Simulation summary

crystal; space group; case; functional; remark; volume [Å³/atom]; observed
Y2Sc5GaN8; #123; (001) plane strained biaxially by +2%; r2SCAN meta-GGA; -; 12.4; -
Cr2S3O9; P63/m; -; PBE+U; -; 14.0; -
GaP; #166; under 4 GPa; DFT-LDA; -; 18.9; GaP (F-43m) at ambient pressure: volume = 20.24 Å³/atom (diffraction)
Sr2RhO4; #139; under 15 GPa; PET-OMat-S (machine-learned potential); -; 12.7; -
MgGeO3; #99; -; PBE+D3(BJ); -; 11.4; MgGeO3 (C2/c): volume = 10.88 Å³/atom (293 K, diffraction)
PbMg5S3Se3; #8; under 4 GPa; MS2; -; 24.2; -
TiO2; #181; -; r2SCAN meta-GGA; -; 19.7; TiO2 (P42/mnm): volume = 10.38 Å³/atom (diffraction)
CdHgV2O7; #5; -; DFT (PBEsol); -; 14.3; -
TiNb2MoCo8; #115; (100) plane strained biaxially by -1%; DFT (PBE); -; 12.3; -
CrSb3Fe2O9; #12; -; PBE+U; -; 12.8; -
LaAgW2O8; #12; -; DFT (PBEsol); -; 13.6; -
MgTl2C2; #164; -; rSCAN; -; 16.9; -
Sn; #221; -; DFT-LDA; -; 27.0; Sn (I41/amd): volume = 27.05 Å³/atom (diffraction)
Al3SbAs2; #156; (0001) plane strained biaxially by -4.5%; DFT (PBE); -; 24.0; -
Ga2BAs3; #44; (010) plane strained biaxially by -2%; DFT (PBE); -; 19.6; -
CuZn3O4; #8; -; r2SCAN meta-GGA; -; 11.8; -
hcp Y; P63/mmc; at 8 GPa; DFT (PBE); -; 28.0; Y (P63/mmc) at ambient pressure: volume = 33.79 Å³/atom (diffraction)
Tl2CrMnCl6; #123; -3% [100] uniaxial strain; DFT (PBE); -; 24.9; -
CdZn7Te8; R3m; +1% biaxial strain in the (0001) plane; bond-order (force field); -; 28.4; -
CSi7; #215; -; PET-OMat-S (machine-learned potential); -; 17.5; -
SnGe3; #164; (0001) plane strained biaxially by +4.5%; r2SCAN meta-GGA; -; 27.8; -
KRbAu2O4; #38; (001) plane strained biaxially by -2%; PBE+D3; doubtful: it relaxed to a cell whose proportions differ from the given one's by over 8%; 19.4; -
In2Ga2AlP5; Cm; -1% biaxial strain in the (010) plane; GFN1-xTB (tight binding); -; 23.1; -
Ge2ZrTiO6; #107; -; SevenNet-0 (machine-learned potential); -; 13.6; -